Compound & Space group & System & experimental value & Method & Remark & Result \\
\hline
ordered GaP₀.₂₅As₀.₇₅ & Cm & - & - & GGA-PBE & - & lattice constant a 13.33 Å; lattice constant b 4.023 Å; lattice constant c 6.960 Å; density 4.831 g/cm³; mean distance to the nearest neighbour 2.437 Å; β of the conventional cell 100.1 ° \\
rock-salt sodium fluoride & Fm-3m & neutral vacant Na site, 32-atom supercell & undoped NaF (Fm-3m): band gap = 11.5 eV (approximate) & GGA-PBEsol & - & theoretical widest gap near the Fermi level 6.344 eV; theoretical gap between filled and empty levels 0.000 eV \\
orthorhombic dimolybdenum carbide (010) & - & slab thickness = 6.1 Å & Mo2C (phase not stated): work function = 4.74 eV & GGA-PBEsol & - & work function 3.92 eV \\
ordered Hf₀.₅Ti₀.₅S₂ & C2/c & free-standing 2D crystal, N = 2 layers & - & r²SCAN+D3(BJ) & - & hole mass (harmonic mean over directions) 0.224 m_e \\
HfSnSe4 & C2 & - & - & GGA-PBEsol & - & density 5.623 g/cm³; mean distance to the nearest neighbour 2.523 Å; mean distance from Hf to its 4 nearest neighbours 2.517 Å \\
SnGe3O8 & Immm & neutral Ge vacancy (site 2 of 2), 36-atom cell, from the pure elements & - & SevenNet-l3i5 (machine-learned potential) & - & formation energy 11.21 eV \\
SnSiO4 & I-4 & (100) surface, 5.3 Å film & - & r²SCAN & - & electron affinity 4.84 eV \\
ordered KCl₀.₅I₀.₅ (11-20) & R-3m & slab thickness = 11.4 Å & - & HSE06@PBE & - & electron affinity 1.32 eV \\
RuB2-type osmium diboride & - & neutral vacant B site, 24-site supercell, μ_B at the B-rich limit & - & PET-MAD-S 1.6 (machine-learned potential) & - & formation energy 1.42 eV \\
ordered Al₀.₇₅In₀.₂₅N & Pm-3m & neutral vacant Al site, 32-atom simulation cell, with respect to the elemental phases & - & LDA & doubtful: it includes the strain energy of another functional's geometry & formation energy 5.45 eV \\
AlIn₅N₆ & R3 & neutral vacant In site (site 1 of 3), 24-atom simulation cell, with respect to the elemental phases & - & GGA-PBEsol & - & formation energy 6.30 eV \\
wurtzite cadmium(II) oxide & - & Ag at the Cd position, biaxial ε∥ = -1% on (0001), 5.56% Ag & - & GGA-PBEsol & - & net spin moment of the cell 1.074 μB; largest spin moment on one atom 0.311 μB \\
C₈Hf₆TaW & I4/mmm & - & - & GGA-PBE & - & density of states within about 0.4 eV of the Fermi level 0.239 states/eV per atom \\
ordered Sn₀.₀₆₂₅Ge₀.₃₁₂₅Si₀.₆₂₅ & P1 & - & - & SCAN & doubtful: it includes the strain energy of another functional's geometry & formation energy 0.06 eV per atom \\
zinc-blende SiGe & F-43m & Al substituting for Si, 1 in 16 & - & PW91 & doubtful: it includes the strain energy of another functional's geometry & substitution energy 0.17 eV \\
Ge₂Pt₆Si & P-6 & - & - & r²SCAN & - & volume 15.2 Å³ per atom \\
LaMnAs & P4/nmm & (100) surface, 10.0 Å film & - & GGA-PBEsol & - & mean distance to the nearest neighbour 2.531 Å; distance between the film's outermost nuclei 8.427 Å; shortest distance between two atoms 2.333 Å \\
MoN₃W₂ (11-20) & P-6m2 & slab thickness = 8.5 Å & - & GGA-PBE & doubtful: it includes the strain energy of another functional's geometry & surface energy 1.87 J/m² \\
CuAu-ordered In₀.₅Ga₀.₅Sb & - & - & - & PBE+D3(BJ) & - & bulk modulus 45 GPa \\
ZrN & P63/mmc & neutral N interstitial, 36-atom cell & - & GGA-PBEsol & - & largest shift of a host atom 0.653 Å \\
Na2LiNi3O6 & P-1 & (001) surface, 18.6 Å film & - & GGA-PBE & doubtful: it includes the strain energy of another functional's geometry & surface energy 0.47 J/m² \\
Co₄Rh & I4/m & - & - & PET-OMat-S (machine-learned potential) & - & lowest optical phonon at the zone centre (negative if imaginary) 155.6 cm⁻¹ \\
Co₂Fe₃MnNi₁₀ & Pmm2 & dopants on nearby sites & - & LDA & - & density of states within about 0.4 eV of the Fermi level 1.098 states/eV per atom; spin polarisation near the Fermi level -24.35 %; net spin moment of the cell 19.07 μB; largest spin moment on one atom 2.738 μB \\
GeO₈Sn₂Zr & Pm & - & - & GGA-PBEsol & - & mean distance from Sn to its 6 nearest neighbours 2.064 Å; mean distance from Zr to its 6 nearest neighbours 2.084 Å \\
Al₂GaInN₄ & P-42m & Ti at the Ga position, 1 of 4 replaced & - & r²SCAN & - & substitution energy -0.91 eV \\
C11b AlCr₂ (100) & I4/mmm & slab thickness = 4.4 Å & - & LDA & doubtful: the average over energy may be far from the value at the Fermi level itself, and can even change the other way & density of states within about 0.2 eV of the Fermi level 1.417 states/eV per atom \\
2H-WS2 & P63/mmc & sheet, 4 layers & WS2 (R3m): electron affinity = 3.62 eV (film, 1 layer, inverse photoemission with UPS) & rev-vdW-DF2 & - & electron affinity 4.26 eV \\
GeO₈SiZr₂ & P-4m2 & neutral vacant Zr site, 24-atom supercell & - & GGA-PBEsol & - & mean outward shift of the defect site's first shell of neighbours -0.031 Å; largest shift of a host atom 0.409 Å \\
GaAl3P4 & Pmn21 & Sn substituting for Al (site 1 of 3), 16.7% Sn & - & r²SCAN & - & lattice constant a 3.879 Å; lattice constant b 15.78 Å; lattice constant c 5.519 Å; mean distance from the doped site to its 4 nearest neighbours 2.595 Å; change in volume per atom 3.339 % \\
BeSTeZn (11-20) & R3m & slab thickness = 5.9 Å & - & HSE06@PBE & - & theoretical smallest direct gap 2.228 eV \\
Cd₂S₃Zn & P3m1 & Al at the Zn position (site 1 of 2), 1 of 6 replaced & - & GGA-PBE & - & theoretical widest gap near the Fermi level 0.982 eV; theoretical gap between filled and empty levels 0.000 eV \\
GaMn & - & film with its surfaces parallel to the (110) planes, ≈9-Å-thick layer, film plane {100} in the underlying cubic frame & - & LDA & - & net magnetic moment 1.14 μB per atom \\